Calculated properties

Within WC, CsAu3Te2 in P-3m1 is found to have a calculated smallest valence-to-conduction band gap at the same k-point of 2.540 eV. Mg2Zn3STe4 in R3m (+1% biaxial strain in the (11-20) plane) was studied in rev-vdW-DF2, where its calculated smallest valence-to-conduction band gap at the same k-point equals 0.946 eV. Within GAM, ScNaSSe in R3m is found to have a calculated smallest valence-to-conduction band gap at the same k-point of 1.991 eV. Within PBE0, Na2O in P-3m1 is found to have a calculated smallest valence-to-conduction band gap at the same k-point of 2.532 eV. Within vdW-DF, Na2CdSnSTe3 in Cm (on the lattice of Na2ZnSnSTe3) is found to have a calculated smallest valence-to-conduction band gap at the same k-point of 0.447 eV. Pb2ZnO2Cl2 in C2/m was studied in HSE06, where its calculated smallest valence-to-conduction band gap at the same k-point equals 3.666 eV. Within DSH, CaSn2Te3 in P-3m1 is found to have a calculated smallest valence-to-conduction band gap at the same k-point of 0.867 eV. Rb2LiSb in F-43m was studied in PBEsol, where its calculated smallest valence-to-conduction band gap at the same k-point equals 1.011 eV. When MgTiO3 (R-3) is measured, the band gap is 3.7 eV (298 K). ilmenite magnesium titanium trioxide was studied in HISS, where its calculated smallest valence-to-conduction band gap at the same k-point equals 6.136 eV. Within evGW0@r2SCAN, Cd3HgS3Te in R3m is found to have a calculated smallest valence-to-conduction band gap at the same k-point of 1.059 eV. Within LDA, Ge5SSe2Te2 in R3m (+2% biaxial strain in the (0001) plane, other dimensions held) is found to have a calculated smallest valence-to-conduction band gap at the same k-point of 0.616 eV. In2BP3 in I-4m2 (-1.5% biaxial strain in the (001) plane, other dimensions held) was studied in M11, where its calculated smallest valence-to-conduction band gap at the same k-point equals 5.442 eV. Within MS2, Ga3Al2BAs6 in P3m1 (-0.8% biaxial strain in the (0001) plane) is found to have a calculated smallest valence-to-conduction band gap at the same k-point of 0.481 eV. Within RS-DDH, Cs2AgCl in P4/mmm is found to have a calculated smallest valence-to-conduction band gap at the same k-point of 2.284 eV. ZrHf2S2Se4 in C2 was studied in rVV10, where its calculated smallest valence-to-conduction band gap at the same k-point equals 1.170 eV. InGa5As6 in Pmm2 (on the lattice of InGa5P6) was studied in B3PW91, where its calculated smallest valence-to-conduction band gap at the same k-point equals 2.140 eV. Within r2SCAN, LiCa2PSe in P4/mmm (-4.5% biaxial strain in the (001) plane, other dimensions held) is found to have a calculated smallest valence-to-conduction band gap at the same k-point of 1.756 eV. Within HISS, Ba3B2Ti3O12 in P-62m (+0.8% biaxial strain in the (0001) plane) is found to have a calculated smallest valence-to-conduction band gap at the same k-point of 4.964 eV. Within HSE06, indium orthoniobate in Cmcm is found to have a calculated smallest valence-to-conduction band gap at the same k-point of 5.289 eV. When SiO2 (P42/mnm) is measured, the optical gap is 8.75 eV (single crystal, 290 K, optical absorption threshold). silicon(IV) oxide in I4/m was studied in GW (G0W0 from r2SCAN), where its calculated smallest valence-to-conduction band gap at the same k-point equals 9.690 eV. Measurements on Ca2SnO4 (Pbam) find a band gap of 5.05 eV. Ca2SnO4 in Pbam was studied in HSE06, where its calculated smallest valence-to-conduction band gap at the same k-point equals 4.609 eV. K2RbBiF6 in R3 was studied in r2SCAN, where its calculated smallest valence-to-conduction band gap at the same k-point equals 5.337 eV. When InTe (tetragonal TlSe-type, I4/mcm) is measured, the band gap is 0.4 eV (77 K, scanning tunnelling spectroscopy). InTe in P-3m1 was studied in HSE06+D3, where its calculated smallest valence-to-conduction band gap at the same k-point equals 0.764 eV. Measurements on unstrained Cu2ZnSnSe4 (I-4) find a band gap of 1.0 eV (direct). kesterite copper zinc tin selenide in I-4 (+4.5% shear strain between [110] and [001]) was studied in HISS, where its calculated smallest valence-to-conduction band gap at the same k-point equals 1.331 eV, its strain-induced change in total energy equals 5.857 meV atom⁻¹ and its stress in shear equals 1.800 GPa. LiLa2AuO2Se2 in P-4m2 (+2.4% biaxial strain in the (001) plane, other dimensions held) was studied in HSE06, where its calculated smallest valence-to-conduction band gap at the same k-point equals 2.008 eV. Measurements on AlN (F-43m) find a smallest direct gap of 5.93 eV (film, spectroscopic ellipsometry). Within HSEsol, zinc blende aluminium nitride is found to have a calculated smallest valence-to-conduction band gap at the same k-point of 5.657 eV. Within HSE06, Ga3P2As in P3m1 (+3% biaxial strain in the (0001) plane) is found to have a calculated smallest valence-to-conduction band gap at the same k-point of 1.636 eV. In experiments on Mg2GeO4 (spinel, Fd-3m), the optical gap is 5.1 eV (film, spectroscopic ellipsometry). Within r2SCAN, magnesium orthogermanate in Imma (at 4 GPa) is found to have a calculated smallest valence-to-conduction band gap at the same k-point of 3.921 eV. Within TASK, CsMgBeBr5 in P1 is found to have a calculated smallest valence-to-conduction band gap at the same k-point of 7.482 eV. Within SCAN0, B2CTe in I-42d (at 5 GPa) is found to have a calculated smallest valence-to-conduction band gap at the same k-point of 1.779 eV. Experimentally, unstrained CdGa2O4 (Fd-3m) has a band gap of 3.5 eV (powder, diffuse reflectance). cadmium gallium oxide in P-42m (+1.2% biaxial strain in the (001) plane) was studied in r2SCAN+D4, where its calculated smallest valence-to-conduction band gap at the same k-point equals 2.013 eV. Within r2SCAN, Sr4PbS5 in I4/mmm is found to have a calculated smallest valence-to-conduction band gap at the same k-point of 1.747 eV.